Simulation summary

WTiO₅ (Amm2, no. 38); MACE-MPA-0 (machine-learned potential); average volume per atom: 13.6 A^3/atom
CrWSe₄ (P6̄m2, no. 187); PBE (remark: doubtful: it includes the strain energy of another functional's geometry); formation energy: -0.48 eV atom⁻¹
NbHf₅C₆ (C2/m, no. 12), +2.4% biaxial strain in the (001) plane, other dimensions held; PET-OMAD-S (machine-learned potential); elastic strain energy: 22.65 meV atom⁻¹; average of the two in-plane principal stresses (tension taken as positive): 12.22 GPa
Cu₂CaP₂ (I4/mmm, no. 139); PBEsol; density: 5.009 g/cm^3; ⟨dNN⟩: 2.467 Å; a-axis lattice constant: 3.961 Å; cell length c: 9.682 Å; mean distance between the phosphorus site and the 5 closest atoms: 2.342 Å
BiCs₂PO₄ (C2, no. 5); r2SCAN; CBM effective mass: 0.98 m_e
WTe₂, 2D form; PBE; E_vac − E_CBM: 3.62 eV
AgCoGdB₂ (I4̄m2, no. 119), at 16 GPa; rSCAN; electronic DOS in a window of about ±0.2 eV centered on the Fermi energy: 0.536 states/eV per atom; DOS spin polarization near EF: 4.19 %; largest local spin magnetic moment μ_spin: 6.816 μB
Cr₄CaS₈ (R3̄m, no. 166), spins ferromagnetic; HSEsol; largest local spin magnetic moment μ_spin: 2.998 μB
Ni₃Co₃FePd (P4mm, no. 99); PBEsol; magnetic moment per atom: 1.26 μB/atom
zinc-blende CdTe (F-43m), +3% biaxial strain in the (111) plane; PBE (remark: without LO-TO splitting); highest Γ-point phonon frequency: 128 cm^-1; vs experiment: unstrained CdTe (F-43m): highest zone-centre phonon 141 cm⁻¹ (Raman scattering)
ZnSnTeSe (R3m, no. 160); PBE; average volume per atom: 28.9 A^3/atom
PbTi₂Ba₃O₉ (Cmmm, no. 65); r2SCAN (remark: doubtful); directional harmonic mean hole mass ⟨1/mh*⟩⁻¹: 1.440 m_e
In3AlP4 (I-43m); LDA; calculated energy band gap: 0.00 eV; vs experiment: In3AlP4 (alloy, P63mc): band gap 2.05 eV (nanostructure, 300 K, cathodoluminescence)
NiPd₅Ge₃ (Amm2, no. 38), -2.4% biaxial strain in the (001) plane, other dimensions held; TPSS; electronic DOS in a window of about ±0.2 eV centered on the Fermi energy: 0.224 states/eV per atom; elastic strain energy: 21.15 meV atom⁻¹; average of the two in-plane principal stresses (tension taken as positive): -10.38 GPa
SiGe (Pmma, no. 51), -1% biaxial strain in the (100) plane; PBEsol (remark: without LO-TO splitting); highest Γ-point phonon frequency: 487 cm^-1; vs experiment: Si0.5Ge0.5 (diamond-type random alloy, Fd-3m): highest zone-centre phonon 490 cm⁻¹ (film, 300 K, Raman scattering)
Bi5SbTe9, sheet, -1% biaxial strain in its plane; PBEsol; ⟨dNN⟩: 3.047 Å; vertical distance between the top and bottom atoms: 7.612 Å; minimum distance from Sb to its nearest neighbors: 2.949 Å; maximum distance from Sb to its first-shell neighbors: 3.174 Å